Calculated properties

Ag5Cu2 in I4/mmm was studied in r2SCAN, where its cell length a equals 2.879 Å and its unit-cell parameter c equals 26.37 Å.
Within r2SCAN, Pd substituting for Co in CoNi2Cu2 in P-3m1 (1 in 7) is found to have a DOS within ~0.4 eV of E<sub>F</sub> of 0.777 states/eV per atom, a spin polarization ratio near the Fermi energy of -61.94 %, a total spin magnetic moment of the cell of 20.91 μ_B and a largest local magnetic moment (spin contribution) of 2.022 μ_B.
In experiments on TiAg (P4/mmm), the volume is 17.17 Å³/atom (diffraction). Within MACE-MPA-0 (machine-learned potential), gamma-CuTi-type TiAg is found to have a volume of 18 Å^3/atom.
A neutral Cu antisite on the Ag site (5-fold site) in La<sub>2</sub>Ag<sub>3</sub>CuSn<sub>4</sub> in P-4m2 (supercell size: 30 atoms) was studied in r2SCAN, where its DOS within ~0.4 eV of E<sub>F</sub> equals 0.374 states/eV per atom.
Within SG4, the Li<sub>2</sub>SrSe<sub>2</sub>(11-20) surface in P-3m1 (12.9 Å slab) is found to have an E<sub>surf</sub> of 0.6 J/m2.
Within HISS, the CoPt<sub>2</sub>Ni<sub>4</sub>(100) surface in C2/m (8.4 Å slab) (remark: doubtful: it includes the strain energy of another functional's geometry) is found to have an E<sub>surf</sub> of 1.6 J/m2.
A neutral Se vacancy in Na2FeSe2 in Ibam (30-atom cell) was studied in HSE06 (remark: not the ground state; doubtful: the cells may differ in a second way, such as a distortion that only some of them made, so their differences needn't come from the stated change), where its calculated largest eigenvalue gap in the neighborhood of the Fermi level equals 1.230 eV and its calculated ε(lowest unoccupied) − ε(highest occupied) equals 1.230 eV.
Within PBEsol+SOC, PtNi<sub>2</sub> in I4<sub>1</sub>/amd is found to have a calculated electronic band gap of 0.0 eV.
Within SOGGA, a Rh atom occupying a Pt lattice site (11-fold site) in diplatinum silicide in P31m (1 of 18 replaced) is found to have a DOS within ~0.4 eV of E<sub>F</sub> of 0.273 states/eV per atom.
Experimentally, BaLu2NiO5 (Pnma) has a volume of 13.13 Å³/atom (diffraction). Within MACE-MPA-0 (machine-learned potential), BaLu2NiO5 in Immm is found to have a volume of 13 Å^3/atom.
K<sub>2</sub>MgSnS<sub>4</sub> in I-42m was studied in HSE06, where its calculated electronic band gap equals 3.7 eV.
Within PBEsol, LaSc2In3 in P4/mmm is found to have a cell length a of 3.592 Å and a unit-cell parameter c of 11.19 Å.
Within r2SCAN, a neutral Hf antisite on the Nb site in Hf<sub>3</sub>NbC<sub>2</sub>Si<sub>2</sub> in P3m1 (supercell size: 32 atoms) is found to have a DOS within ~0.4 eV of E<sub>F</sub> of 0.369 states/eV per atom.
the Ge<sub>3</sub>Si(010) surface in Pmm2 (19.5 Å layer with hydrogen surface passivation) was studied in HSE12s, where its calculated electronic band gap equals 0.9 eV.
Within HSE06, the KTcO<sub>3</sub>(001) surface in P2<sub>1</sub>/m (13.0 Å slab) (remark: doubtful: it includes the strain energy of another functional's geometry) is found to have an E<sub>surf</sub> of 0.1 J/m2.
Zr<sub>6</sub>C<sub>3</sub>O<sub>2</sub> in C2/m was studied in r2SCAN, where its elastic Debye temperature θ<sub>D</sub> equals 574.7 K.